{"compound": "Na2MgI4", "space_group": "Cmmm", "method": "PET-OMAD-S+D3(BJ) (machine-learned potential)", "softest optical mode frequency at q = 0 (negative if unstable) [1/cm]": 39.27}
{"compound": "ScZrP2", "space_group": "Fd-3m, #227", "method": "MS-B86bl", "remark": "doubtful: it includes the strain energy of another functional's geometry", "ΔHf [eV atom⁻¹]": -1.48}
{"compound": "W2Mo2NbCrC6", "space_group": "Cm, #8", "system": "-2.4% (001) biaxial strain", "method": "HSE06", "volume [Å^3/atom]": 9.8}
{"compound": "PbAu2GeO4", "space_group": "I222, #23", "method": "TASK", "calculated band-gap energy [eV]": 1.78}
{"compound": "hexagonal Pt2Si", "system": "+4.5% shear, axes [1-100] and [0001]", "method": "r2SCAN", "mean nearest-neighbour (NN) spacing [Å]": 2.413, "shortest Pt–neighbor distance in the first coordination shell [Å]": 2.365, "longest Pt–neighbour distance in the first coordination sphere [Å]": 2.924}
{"compound": "CsRbNiF5", "space_group": "Imm2, #44", "method": "HSE06", "volume [Å^3/atom]": 21.0}
{"compound": "Co3RuAg6Cu6", "space_group": "Pm, #6", "system": "+0.5% [100] uniaxial strain", "method": "PBEsol", "longest Ag–neighbour distance in the first coordination sphere [Å]": 2.815, "average transverse strain [%]": -0.166}
{"compound": "Pb4ZnSeTe4", "space_group": "I4/mmm, #139", "method": "SevenNet-l3i5 (machine-learned potential)", "elastic stiffness c44 [GPa]": 5.53, "Poisson's ratio (Voigt–Reuss–Hill average)": 0.255, "longitudinal sound velocity vl (polycrystalline) [km s⁻¹]": 2.451, "transverse sound velocity vt of the polycrystalline aggregate [km s⁻¹]": 1.406, "θD from elastic constants [K]": 144.1}
{"compound": "Li2MgSnTe4", "space_group": "I-4", "method": "rSCAN", "calculated lowest direct band-gap energy E_dir [eV]": 1.776}
{"compound": "Zr6FeMg5", "space_group": "Immm, #71", "method": "PBEsol", "crystal density [g/cm3]": 4.888, "mean nearest-neighbour (NN) spacing [Å]": 2.800, "a [Å]": 4.866, "cell length b [Å]": 7.085, "lattice parameter c [Å]": 14.28, "average nearest-neighbor distance at the 14-coordinate Mg site [Å]": 3.223}
{"compound": "Ge3SiC", "space_group": "Cm, #8", "method": "SevenNet-l3i5 (machine-learned potential)", "volume [Å^3/atom]": 17.8}
{"compound": "MgTaCo2", "space_group": "Fm-3m, #225", "system": "fixed MgZrCo2 cell", "method": "r2SCAN", "bulk modulus [GPa]": 129}
{"compound": "SrFeRhAs2", "space_group": "F222, #22", "system": "F222 configuration", "method": "r2SCAN", "crystal density [g/cm3]": 6.907, "mean nearest-neighbour (NN) spacing [Å]": 2.510, "a [Å]": 5.653, "cell length b [Å]": 11.95, "lattice parameter c [Å]": 16.92}
{"compound": "AuCl3", "space_group": "P21/c, #14", "system": "-1% (001) biaxial strain", "experimental value": "unstrained AuCl3 (P21/c): volume = 26.81 Å³/atom (diffraction)", "method": "HSE06+D3", "volume [Å^3/atom]": 28.2}
{"compound": "TiRu7", "space_group": "Fm-3m, #225", "method": "rSCAN", "near-Fermi-level density of states (DOS, window half-width ≈ 0.2 eV) [states/eV per atom]": 1.065}
{"compound": "AlGa4NP4", "space_group": "P1, #1", "system": "biaxially strained by -2.4% in the (001) plane, cell otherwise fixed", "method": "PBEsol", "hole effective mass (harmonic mean over directions) [m₀]": 0.364, "strain-induced change in total energy [meV/atom]": 16.29, "average in-plane stress (tensile positive) [GPa]": -6.310}
{"compound": "InSb4Te7", "space_group": "P-3m1, #164", "method": "vdW-DF2", "remark": "doubtful: it includes the strain energy of another functional's geometry", "ΔHf [eV atom⁻¹]": 0.00}
{"compound": "rock-salt GeS", "space_group": "Fm-3m", "system": "at 2 GPa", "method": "LDA", "remark": "doubtful", "elastic stiffness c12 [GPa]": 9.38, "Poisson's ratio (Voigt–Reuss–Hill average)": 0.214}
{"compound": "SrYZn2Ga2", "space_group": "P-3m1, #164", "method": "rSCAN", "remark": "doubtful: it includes the strain energy of another functional's geometry", "ΔHf [eV atom⁻¹]": -0.56}
{"compound": "Sr2AlTaO6", "space_group": "P4/mmm, #123", "system": "ordering with P4/mmm symmetry, 67% of pairs unlike", "method": "DD-RSH-CAM", "calculated band-gap energy [eV]": 5.28}
{"compound": "CsRbLi2GeO4", "space_group": "P-1", "method": "PBEsol", "calculated lowest direct band-gap energy E_dir [eV]": 3.830}
{"compound": "TlSeS", "space_group": "P21/c, #14", "method": "PET-MAD-S 1.6 (machine-learned potential)", "remark": "without LO-TO splitting", "highest optical phonon frequency at Γ [1/cm]": 319}
{"compound": "ordered YSc0.5Ga0.5N2", "space_group": "Pmmm, #47", "method": "r2SCAN", "volume [Å^3/atom]": 12.9}
{"compound": "BaAgPS4", "space_group": "I-4, #82", "method": "SevenNet-0 (machine-learned potential)", "ΔHf [eV atom⁻¹]": -0.82}